When NiSi (Pnma) is measured, the formation enthalpy is -86.3 kJ/mol. optB88-vdW//rev-vdW-DF2 in VASP predicts that MnP-type nickel monosilicide [Pnma] has a formation energy of -0.4 eV per atom.